Computed values

compound, space group, system, functional, remark, result, experimental value
Te5Se, P2, -, DFT-PBE, -, minimum optical phonon frequency ω_min at the Γ point (imaginary modes negative) 45.10 cm^-1, -
ordered InSe0.625S0.375, Cm, -, PET-OMAD-S+D3(BJ) (machine-learned potential), -, minimum optical phonon frequency ω_min at the Γ point (imaginary modes negative) 32.60 cm^-1, -
(010)-oriented CoFe surface, Cmmm, slab thickness = 8.0 Å, DFT (LDA), -, average DOS within approximately ±0.2 eV of the Fermi level 0.907 states/eV per atom; DOS spin polarization near EF -70.20 %; maximum local spin moment 2.898 μB, -
Y2Sc4AlInN8, Fmmm, -, DFT (LDA), -, E_form -1.79 eV atom⁻¹, -
Sn2S2SeTe, P3m1, "neutral H in an interstitial position (H_i), 36-site supercell, all Δμ = 0 relative to the elemental phases", SevenNet-l3i5 (machine-learned potential), doubtful: it includes the strain energy of another functional's geometry, E_form 0.36 eV, -
AgAl, P-6m2, "(0001) biaxial strain, ε∥ = -0.8%", DFT (LDA), -, average DOS within approximately ±0.4 eV of the Fermi level 0.247 states/eV per atom, -
Ga3Al2As5, Cm, -, PET-OMAD-S (machine-learned potential), -, atomic volume 22.8 Å^3/atom, -
SnSSe, Cm, "atomically thin sheet, thickness of 2 layers", r2SCAN+D3(BJ), doubtful, electron affinity 5.22 eV, -
Lu2TaNbO8, P2, "F at the O position (F_O) (site 2 of 4), sublattice concentration 1/16", DFT-PBE, -, unit cell dimension a 5.107 angstrom; b-axis length 5.651 angstrom; cell parameter along the c axis 5.282 angstrom; ⟨dNN⟩ at the dopant site 2.167 angstrom; ΔV/V (per-atom volumes) 3.326 %, -
Ca2PI, R-3m, -, PET-MAD-S 1.6 (machine-learned potential), -, atomic volume 29.8 Å^3/atom, volume = 29.75 Å³/atom (diffraction)
(010)-oriented WMo2C3 surface, Cm, slab thickness = 4.3 Å, DFT-PBEsol, -, calculated band gap 0.00 eV, -
PtSeTe, P3m1, "neutral Te vacancy (V_Te), 27-site supercell, all Δμ = 0 relative to the elemental phases", PET-OMat-S (machine-learned potential), -, E_form 1.78 eV, -
(0001)-oriented hexagonal GeO2 surface, -, slab thickness = 9.5 Å, DFT-PBEsol, -, nearest-neighbor distance averaged over all atoms 1.742 angstrom; z_max − z_min of the slab's atomic positions 7.088 angstrom; min. internuclear distance 1.734 angstrom, -
(110)-oriented CoGe surface, Pm-3m, slab thickness = 10.2 Å, MACE-MPA-0 (machine-learned potential), -, γ_surf 0.52 J/m^2, -
CuO, -, "(101) slab, ~8 Å thick, outermost O replaced by Se", DFT-r2SCAN, -, average DOS within approximately ±0.2 eV of the Fermi level 0.323 states/eV per atom; DOS spin polarization near EF -2.93 %; maximum local spin moment 0.475 μB, -
(001)-oriented MnP surface, Pnma, slab thickness = 8.7 Å, DFT-PBEsol, -, nearest-neighbor distance averaged over all atoms 2.255 angstrom; z_max − z_min of the slab's atomic positions 7.963 angstrom; min. internuclear distance 2.234 angstrom, -